Simulation summary

At the r2SCAN+U+rVV10 level, CoWO3(SeO4) in P2_1 shows a maximum atomic magnetic moment μ_max of 2.59 μ_B, a Js of 0.00 T and a min(E_non-FM) − EFM of -9 meV per magnetic atom. At the r2SCAN+rVV10 level, Mg2CoSe3 in Cm shows a maximum atomic magnetic moment μ_max of 2.24 μ_B, a Js of 0.00 T, an absolute value of the spin polarization at EF of 0.00 % and a min(E_non-FM) − EFM of -154 meV per magnetic atom. At the r²SCAN level, V3Ir in Fm-3m shows a maximum atomic magnetic moment μ_max of 0.84 μ_B, a Js of 0.02 T, an absolute value of the spin polarization at EF of 58 % and a min(E_non-FM) − EFM of -5.6 meV per magnetic atom. According to r²SCAN, ScHfSi in Pmc2_1 (remark: the magnetic order is undecided) has a maximum atomic magnetic moment μ_max of 0.08 μ_B, a Js of 0.02 T, an absolute value of the spin polarization at EF of 4 % and a min(E_non-FM) − EFM of 1 meV per magnetic atom. At the r²SCAN level, VNiC in Pma2 (remark: the magnetic order is undecided) shows a maximum atomic magnetic moment μ_max of 0.81 μ_B, a Js of 0.20 T, an absolute value of the spin polarization at EF of 44 % and a min(E_non-FM) − EFM of 0.0 meV per magnetic atom. According to r2SCAN+U, CuNi2CrO6 in P-1 has a maximum atomic magnetic moment μ_max of 1.59 μ_B, a Js of 0.00 T and a min(E_non-FM) − EFM of -53 meV per magnetic atom. At the r2SCAN+rVV10 level, GaNbWS5 in P1 shows a maximum atomic magnetic moment μ_max of 1.06 μ_B, a Js of 0.00 T and a min(E_non-FM) − EFM of -1 meV per magnetic atom. According to r2SCAN+rVV10, Fe2AuAs in Pnma (remark: the magnetic order is undecided) has a maximum atomic magnetic moment μ_max of 2.95 μ_B, a Js of 1.01 T, an absolute value of the spin polarization at EF of 43 % and a min(E_non-FM) − EFM of 3 meV per magnetic atom. According to r²SCAN, ScFeOs2 in Fm-3m has a maximum atomic magnetic moment μ_max of 3.25 μ_B, a Js of 0.00 T, an absolute value of the spin polarization at EF of 0.00 % and a min(E_non-FM) − EFM of -14 meV per magnetic atom. According to r²SCAN, Be8Ni8Cr14UO40 in P2/m has a maximum atomic magnetic moment μ_max of 2.47 μ_B, a Js of 0.24 T and a min(E_non-FM) − EFM of -35 meV per magnetic atom. According to r2SCAN+U+rVV10, BiCoGaO6 in P312 has a maximum atomic magnetic moment μ_max of 0.93 μ_B, a Js of 0.00 T and a min(E_non-FM) − EFM of -6 meV per magnetic atom. According to r2SCAN+U, Ba2MnO3 in C2/c has a maximum atomic magnetic moment μ_max of 3.85 μ_B, a Js of 0.00 T and a min(E_non-FM) − EFM of -91 meV per magnetic atom. According to r²SCAN, Ti4In3B2 in Pm has a maximum atomic magnetic moment μ_max of 1.08 μ_B. According to r²SCAN, MnRu3Si4 in P2_1 (remark: the magnetic order is undecided) has a maximum atomic magnetic moment μ_max of 2.87 μ_B, an absolute value of the spin polarization at EF of 59 % and a min(E_non-FM) − EFM of 0.0 meV per magnetic atom. At the r²SCAN level, yttrium nickelate (YNiO3) in P1 shows a maximum atomic magnetic moment μ_max of 0.88 μ_B, a Js of 0.06 T and a min(E_non-FM) − EFM of -17.2 meV per magnetic atom. Experimentally, YNiO3 (monoclinic perovskite, P21/c) has an ordered moment of 1.4 μB (for Ni, Ni2+ site of charge-disproportionated structure). According to r²SCAN, Nd2Cu4PdO8 in P4/mmm (remark: 4f moments left out) has a maximum atomic magnetic moment μ_max of 0.39 μ_B, a Js of 0.00 T and a min(E_non-FM) − EFM of -33 meV per magnetic atom. At the r2SCANh level, hollandite-type manganese dioxide shows a maximum atomic magnetic moment μ_max of 2.53 μ_B, a Js of 0.00 T and a min(E_non-FM) − EFM of -30 meV per magnetic atom. As measured, MnO2 (rutile, P42/mnm) has an ordered moment of 2.34 μB (for Mn, neutron scattering). According to r2SCAN+rVV10, iron(II,III) sulfide (Fe3S4) in Aem2 has a maximum atomic magnetic moment μ_max of 3.51 μ_B, a Js of 0.00 T, an absolute value of the spin polarization at EF of 0.00 % and a min(E_non-FM) − EFM of -249.6 meV per magnetic atom. Experiment gives Fe3S4 (Fd-3m) an ordered moment of 3 μB (for Fe, 10 K, neutron powder diffraction) and a saturation moment per atom of 0.4843 μB (powder, 10 K, magnetometry). At the r2SCAN+U level, MnScMoO4 in Imma shows a maximum atomic magnetic moment μ_max of 4.09 μ_B, a Js of 0.00 T and a min(E_non-FM) − EFM of -82.3 meV per magnetic atom. At the r2SCAN+rVV10 level, Sc3TiMnP5 in P6_3/mmc (remark: the magnetic order is undecided) shows a maximum atomic magnetic moment μ_max of 3.57 μ_B, a Js of 0.00 T, an absolute value of the spin polarization at EF of 0.00 % and a min(E_non-FM) − EFM of 0.0 meV per magnetic atom. At the r²SCAN level, Fe3AlC in R-3m shows a maximum atomic magnetic moment μ_max of 2.13 μ_B, a Js of 0.00 T, an absolute value of the spin polarization at EF of 0.00 % and a min(E_non-FM) − EFM of -82.3 meV per magnetic atom. According to r²SCAN, NbMn3C in P4/nmm (remark: the magnetic order is undecided) has a maximum atomic magnetic moment μ_max of 3.56 μ_B, a Js of 0.00 T and an absolute value of the spin polarization at EF of 0.00 %. According to r²SCAN, TiMn8Ir5 in Cmmm has a maximum atomic magnetic moment μ_max of 3.62 μ_B, a Js of 0.00 T, an absolute value of the spin polarization at EF of 0.00 % and a min(E_non-FM) − EFM of -319 meV per magnetic atom. At the r²SCAN level, VMnB in Cmcm shows a maximum atomic magnetic moment μ_max of 3.10 μ_B, a Js of 0.00 T, an absolute value of the spin polarization at EF of 0.00 % and a min(E_non-FM) − EFM of -76 meV per magnetic atom. According to r²SCAN, BaSiBi2 in P-1 (remark: the magnetic order is undecided) has a maximum atomic magnetic moment μ_max of 0.09 μ_B, a Js of 0.00 T and an absolute value of the spin polarization at EF of 9 %. At the r2SCAN+U level, Ni3TiO5 in P3 (remark: the magnetic order is undecided) shows a maximum atomic magnetic moment μ_max of 1.68 μ_B, a Js of 0.09 T and a min(E_non-FM) − EFM of -62 meV per magnetic atom. At the r²SCAN level, ZrCoRh2 in P4/mmm shows a maximum atomic magnetic moment μ_max of 2.09 μ_B, a Js of 0.47 T, an absolute value of the spin polarization at EF of 48 % and a min(E_non-FM) − EFM of 38 meV per magnetic atom. According to HSE, NaBiTiReO6 in R3 has a maximum atomic magnetic moment μ_max of 1.40 μ_B, a Js of 0.00 T and a min(E_non-FM) − EFM of -46 meV per magnetic atom. According to r2SCAN+rVV10, Li2CaPaF8 in I-4 (remark: the magnetic order is undecided) has a maximum atomic magnetic moment μ_max of 0.82 μ_B, a Js of 0.08 T and a min(E_non-FM) − EFM of 0.0 meV per magnetic atom. According to r2SCAN+rVV10, La2FeTe4 in P2_1/m (remark: the magnetic order is undecided) has a maximum atomic magnetic moment μ_max of 2.87 μ_B, a Js of 0.17 T, an absolute value of the spin polarization at EF of 18 % and a min(E_non-FM) − EFM of 0.0 meV per magnetic atom. At the r2SCAN+rVV10 level, MnTaNb2S6 in P6322 shows a maximum atomic magnetic moment μ_max of 4.08 μ_B, a Js of 0.28 T, an absolute value of the spin polarization at EF of 55 % and a min(E_non-FM) − EFM of 16 meV per magnetic atom. At the r2SCAN+U level, Co4AsO7 in F-43m shows a maximum atomic magnetic moment μ_max of 2.33 μ_B, a Js of 0.00 T, an absolute value of the spin polarization at EF of 0.00 % and a min(E_non-FM) − EFM of -158 meV per magnetic atom.